Calculated properties

Tersoff (force field) run on SiC3 (space group Imm2), +1% uniaxial strain along [100] (remark: doubtful: it relaxed to a cell whose proportions differ from the given one's by over 8%) finished: volume = 8 Å³ per atom
vdW-DF-cx run on wurtzite GaP, +2% equibiaxial strain in (10-10) finished: volume = 21 Å³ per atom [experimental value: unstrained GaP (F-43m): volume 20.24 Å³/atom (diffraction)]